First-principles data

In experiments on TiTa5C6 (alloy, Fm-3m), the Young's modulus is 544 GPa. r2SCAN predicts that monoclinic TiTa5C6 (C2/m) has a shear modulus of 230 GPa and a Young's modulus of 560 GPa.
r2SCAN gives Nb2BS MAX phase a calculated density of 6.68 g/cc, an energy above the convex hull of competing phases of -12 meV/atom, an energy of cohesion of 6.52 eV per atom and a density of states at the Fermi energy of 0.32 per eV per atom.
r2SCAN predicts that orthorhombic HfZrCu2Ga2 (Pmc2_1) (remark: the magnetic order is undecided) has a largest local moment of 0.12 Bohr magnetons, a saturation magnetisation μ_0M_s of 0.06 T, a Fermi-level spin polarization magnitude of 23 % and a magnetic energy difference ΔE = E_other − EFM (lowest-energy other order) of 1 meV per magnetic atom.
r2SCAN gives cubic Ti3MoN4 (Pm-3m) a transport spin polarization (negative if minority spins dominate) of 0.00 %, a ħω_p (minimum over directions) of 7.48 eV, a free-carrier plasma frequency along the direction where it is highest of 7.48 eV, a ρ × λ of 5.6 10⁻¹⁶ Ω m², a resistivity–mean free path product along the most favorable axis of 5.6 10⁻¹⁶ Ω m² and a ρλ along the worst axis of 5.6 10⁻¹⁶ Ω m².
In the lab, SrTa4O11 (P6322) shows a volume of 13.05 Å³/atom (295 K, diffraction). HSE06 predicts that hexagonal SrTa4O11 (P6_322) has a volume per atom of 13.1 A^3/atom.
HSEsol gives cubic Ge3Sb4O12 (I-43d) a net spin moment of 0.00 μB/atom.
derived from AMSET without the carriers' screening of phonons (r2SCAN's bands fitted to HSE06's, with spin-orbit coupling), and from the phonons' Boltzmann equation (r2SCAN+U) gives tetragonal Sc2MoO6 (P4_2/mnm) an n-type zT_max at 900 K with κ_lat extrapolated from 300 K of 0.0701.
Eliashberg theory (on r2SCAN's linear response, with PBEsol's spin-orbit correction) gives InSb-IV (Cmcm) a clean-limit coherence length (r2SCAN, with any SOC correction) of 180 nm, a λ⟨ω²⟩ (r2SCAN, with any SOC correction) of 75 meV² and an Allen-Dynes logarithmic average frequency ωln (r2SCAN, any SOC correction included) of 6.9 meV.
r2SCAN predicts that monoclinic Na2Mg2(SO4)3 (C2/c) has an enthalpy of formation of -2.07 eV per atom.
r2SCAN, from the optical spectrum predicts that tetragonal Sc5SiS4 (I4/m) has a Drude plasma energy ħω_p of 4.79 eV.
r2SCAN+D4 gives rhombohedral BiAs (bismuth arsenide) (R3m) a shear modulus of 25 GPa and a Young's modulus of 63 GPa.
r2SCAN gives the (211) surface plane of orthorhombic LaMg4Ni (Pmma) (spin polarization neglected) a surface energy per unit area of 0.86 J m⁻².